Calculated properties

## Ga2In3As4Sb in R3m
HSE06 hybrid DFT results
volume per atom: 27.5 Å³ per atom

## GaBP2 in P3m1, +1.5% biaxial strain in the (0001) plane
r2SCAN meta-GGA results
calculated E_gap: 0.53 eV

## Mo3Ti5 in Cmmm
r²SCAN+SOC results
volume per atom: 16.2 Å³ per atom

## magnesium orthotitanate in P-3m1
HSE06+BSE results
binding energy of the lowest Q = 0 exciton: 2.262 eV
energy of the first bright exciton: 3.857 eV
index of refraction n at a wavelength of 589 nm accounting for electron-hole attraction: 1.877
measured: Mg2TiO4 (cubic, Fd-3m): refractive index 1.959 (at 589 nm)

## SnPd2Li in Fm-3m
MS2 results
volume per atom: 15.3 Å³ per atom
measured: volume 15.36 Å³/atom (diffraction)

## tantalum digermanide in I4/mmm
HSE06 hybrid DFT results
remark: without LO-TO splitting
highest phonon wavenumber at q = 0 (without LO–TO splitting): 232 cm⁻¹

## AgAuIn2 in Fm-3m
r²SCAN+SOC results
average DOS within approximately ±0.2 eV of the Fermi level: 0.381 states/eV per atom

## TaGe in I4_1/amd
WC results
calculated E_gap: 0.00 eV

## AuS in C2/m, -2.25% biaxial strain in the (100) plane
r²SCAN+D3(BJ) results
strain-induced change in total energy: 5.775 meV/atom
average in-plane normal stress (+ tensile, − compressive): -1.888 GPa

## Zn4MgSe5 in R3m
HSE06 hybrid DFT results
electron effective mass: 0.14 m_0

## ZnMgO2 in P-3m1, uniaxial [0001] strain of +1%
PET-OMat-S (machine-learned potential) results
strain-induced change in total energy: 0.799 meV/atom
uniaxial stress (+ tensile, − compressive): 2.610 GPa

## In4TlI4Br in Immm
DFT (PBEsol) results
vt (polycrystal): 1.107 km s⁻¹
Debye temperature (elastic): 109.5 K

## BiRuV in F-43m
TASK results
electron effective mass: 0.58 m_0

## Zn3Ca2Se4Te in Imm2
r2SCAN meta-GGA results
calculated E_gap: 1.48 eV

## Fe5Ga in Cmmm
PBEsol+SOC results
net magnetization: 1.79 μB/atom

## Zn3Ni2Ru in P4/mmm
MACE-MPA-0 (machine-learned potential) results
formation energy from the elements: -0.13 eV atom⁻¹

## NbHf2Sb in P4/mmm
r2SCAN meta-GGA results
basal-plane ρe-ph at room temperature: 29.23 μΩ cm
c-axis electron-phonon resistivity at room temperature: 18.51 μΩ cm
EPC constant λ: 0.359
electronic mean free path at room temperature: 6.277 nm

## rock-salt calcium oxide in Fm-3m, -0.8% isotropic strain within the (111) plane
r²SCAN+D3(BJ)-ATM results
remark: without LO-TO splitting
highest phonon wavenumber at q = 0 (without LO–TO splitting): 300 cm⁻¹
measured: unstrained CaO (Fm-3m): highest zone-centre phonon 311 cm⁻¹

## antiperovskite SnCa3O, -0.75% isotropic strain within the (111) plane
rev-vdW-DF2 results
softest optical mode frequency at q = 0 (negative if unstable): 113.2 cm⁻¹

## tetragonal lanthanum vanadate
HSE06+BSE results
remark: doubtful
binding energy of the lowest Q = 0 exciton: 1.065 eV
energy of the first bright exciton: 3.993 eV
index of refraction n at a wavelength of 589 nm accounting for electron-hole attraction: 2.087

## PtNi3Sc4Sb4 in P-43m
r2SCAN meta-GGA results
compression modulus: 115 GPa

## GaInSbAs in P4/nmm
GAM results
volume per atom: 28.2 Å³ per atom

## LiBa2TiO6 in Fm-3m, on the lattice of LiBa2RuO6
r²SCAN+rVV10 results
remark: doubtful: a missing or small moment may come from starting with too little spin, or none
net magnetization: 0.00 μB/atom

## ZrGeO4 in Cmmm
DFT (PBEsol) results
electron effective mass: 0.36 m_0

## NbTaZr in P3m1
DFT (PBEsol) results
compression modulus: 151 GPa

## manganese disilicide in I4/mcm
DFT (PBEsol) results
formation energy from the elements: -0.36 eV atom⁻¹

## AuK5P2 in R-3m
DFT (PBEsol) results
remark: without LO-TO splitting
highest phonon wavenumber at q = 0 (without LO–TO splitting): 309 cm⁻¹

## Li2LaNaCl6 in R3
HSE06 hybrid DFT results
calculated E_gap: 6.60 eV

## rutile tin dioxide, +1.5% equibiaxial strain in (100), other strain components zero
DFT (PBEsol) results
calculated E_gap: 0.54 eV
measured: unstrained SnO2 (P42/mnm): band gap 3.6 eV (0 K)

## Cs2AgBr in P4/mmm
DFT-LDA results
electron effective mass: 0.32 m_0

## Ca2LiNaAsP in Pmm2, 1:1 superlattice
r2SCAN meta-GGA results
highest Γ-point phonon frequency of the simulation cell: 314.4 cm⁻¹

## chalcopyrite zinc silicon nitride, +1% isotropic strain within the (110) plane
HSE06 hybrid DFT results
volume per atom: 10.4 Å³ per atom